Computed values

compound	system	theory	theoretical widest gap near the Fermi level [eV]	theoretical gap between filled and empty levels [eV]	net spin moment of the cell [μB]	largest spin moment on one atom [μB]	observed
monoclinic wolframite scandium niobate	Y_{Nb}, 1 in every 4 substituted	DD-r2SCANH	3.924	0.613	2	0.422	undoped ScNbO4 (monoclinic wolframite-type, P2/c): band gap = 4.8 eV (powder, UV-vis diffuse reflectance)